With DFT-PBEsol, we obtain for HfTi2SiO8 (C222) a lattice constant a of 5.295 Å, a lattice constant b of 9.540 Å, a lattice constant c of 5.323 Å, a density of 5.314 g/cm³, a mean distance to the nearest neighbour of 1.866 Å and a mean distance from Si to its 6 nearest neighbours of 1.807 Å. With DFT-PBEsol, we obtain for zinc-blende CdS (F-43m) a lattice constant a of 5.835 Å, a density of 4.831 g/cm³, a mean distance to the nearest neighbour of 2.526 Å and a shortest distance between two atoms of 2.526 Å. Experimentally, it has a = 5.818 Å (β (cubic)) and a density of 4.82 g/cm³ (cubic). Calculations on wurtzite MgO (P63mc) with DFT-PBEsol yield a lattice constant a of 3.303 Å, a lattice constant c of 5.024 Å, a density of 2.820 g/cm³, a mean distance to the nearest neighbour of 1.976 Å and a shortest distance between two atoms of 1.976 Å. Measurements on MgO (periclase, Fm-3m) find a density of 3.584 g/cm³ (single crystal, 298 K). Calculations on ordered Hf0.5Zr0.5C (R-3m) (+1% biaxial strain in the (0001) plane ({111} of the parent cubic lattice)) with DFT-PBE yield a lattice constant a of 3.342 Å and a lattice constant c of 32.25 Å. Calculations on ordered In0.25Ga0.75Se0.75S0.25 (P3m1) with PBE+D3(BJ) yield a lattice constant a of 3.784 Å and a lattice constant c of 16.05 Å. With rVV10, we obtain for MoNbTe4 (P-6m2) a lattice constant a of 3.691 Å and a lattice constant c of 13.80 Å. With DFT-r2SCAN, we obtain for Ga incorporated on the Al sublattice in AlTi2N MAX phase (25% Ga substitution) a lattice constant a of 2.984 Å, a lattice constant c of 13.55 Å, a mean distance from the doped site to its 12 nearest neighbours of 2.877 Å and a change in volume per atom of -0.285 %. With PBE+D3(BJ), we obtain for Ge incorporated on the Ga sublattice in ordered In0.5Ga0.5S (R3m) (1 out of 7) a lattice constant a of 3.747 Å, a lattice constant c of 23.63 Å, a mean distance from the doped site to its 4 nearest neighbours of 2.542 Å and a change in volume per atom of 0.906 %. With DFT-PBEsol, we obtain for Mo incorporated on the Ta sublattice in VTaO5 (Pnma) (1 out of 4) a lattice constant a of 11.89 Å, a lattice constant b of 5.529 Å, a lattice constant c of 6.954 Å, a mean distance from the doped site to its 6 nearest neighbours of 1.920 Å and a change in volume per atom of -1.151 %. Calculations on Sn incorporated on the Al sublattice (site 4 of 5) in Al5InAs6 (P1) (1 out of 10) with DFT-r2SCAN yield a lattice constant a of 4.098 Å, a lattice constant b of 6.717 Å, a lattice constant c of 10.79 Å, a mean distance from the doped site to its 4 nearest neighbours of 2.665 Å and a change in volume per atom of 2.561 %. Calculations on ordered In0.5Al0.5P0.5As0.5 (Pm) with DFT-PBE yield a lattice constant a of 5.834 Å, a lattice constant b of 4.125 Å and a lattice constant c of 12.36 Å. With DFT-PBEsol, we obtain for a sheet of PtSSe a lattice constant a of 3.614 Å, a mean distance to the nearest neighbour of 2.426 Å, a height between the outermost atoms of 2.519 Å and a mean distance from S to its 3 nearest neighbours of 2.403 Å. With DFT-r2SCAN, we obtain for Al2GaAs3 (P3m1) a lattice constant a of 4.013 Å, a lattice constant c of 9.824 Å, a density of 4.223 g/cm³, a mean distance to the nearest neighbour of 2.455 Å and a shortest distance between two atoms of 2.454 Å. With DFT-PBE, we obtain for β-TeO3 a lattice constant a of 5.049 Å and a lattice constant c of 13.23 Å. As measured, it has a = 4.901, c = 13.03 Å (powder X-ray diffraction). Calculations on ordered In0.8Ga0.2P0.6As0.4 (P1) with DFT-PBE yield a lattice constant a of 4.206 Å, a lattice constant b of 7.303 Å, a lattice constant c of 9.420 Å, a density of 4.849 g/cm³, a mean distance to the nearest neighbour of 2.536 Å and a mean distance from Ga to its 4 nearest neighbours of 2.478 Å. Calculations on Ge4Si (Imm2) with DFT-r2SCAN yield a lattice constant a of 3.980 Å, a lattice constant b of 19.87 Å and a lattice constant c of 5.615 Å.